Cs2PdCl4 (P4/mmm): theory against experiment

Lattice constant a
- calculated, HSE: 7.605 Å
- calculated, GGA-PBEsol: 7.38 Å
- calculated, GGA-PBE: 7.599 Å
- expt.: 7.438 Å (tetragonal)

Volume
- calculated, the RPA on the volume (on PBEsol's orbitals): 36.17 Å³/atom
- calculated, GGA-PBE: 39.23 Å³/atom
- calculated, r2SCAN+rVV10: 35.97 Å³/atom
- calculated, LAK: 37.38 Å³/atom
- calculated, PET-OMAD-S (machine-learned potential): 35.94 Å³/atom
- calculated, PET-MAD-S 1.6 (machine-learned potential): 37.24 Å³/atom
- calculated, r²SCAN: 37.49 Å³/atom
- calculated, PET-MAD-S 1.6+D3(BJ) (machine-learned potential): 36.1 Å³/atom
- calculated, MACE-MPA-0 (machine-learned potential): 39.79 Å³/atom
- calculated, GGA-PBEsol: 35.94 Å³/atom
- calculated, HSEsol: 36.32 Å³/atom
- calculated, HSE: 38.77 Å³/atom
- calculated, AM05: 35.71 Å³/atom
- expt.: 36.76 Å³/atom (diffraction)

Lattice constant c
- calculated, GGA-PBE: 4.746 Å
- calculated, GGA-PBEsol: 4.619 Å
- calculated, HSE: 4.694 Å
- expt.: 4.65 Å (tetragonal, X-ray diffraction)
- expt.: 4.656 Å (tetragonal)
- expt.: 4.676 Å (X-ray powder diffraction)

Density
- calculated, GGA-PBE: 3.108 g/cm³
- calculated, r2SCAN+rVV10: 3.39 g/cm³
- calculated, HSE: 3.15 g/cm³
- calculated, GGA-PBEsol: 3.393 g/cm³
- calculated, r²SCAN: 3.24 g/cm³
- calculated, HSEsol: 3.36 g/cm³
- expt.: 3.39 g/cm³ (tetragonal)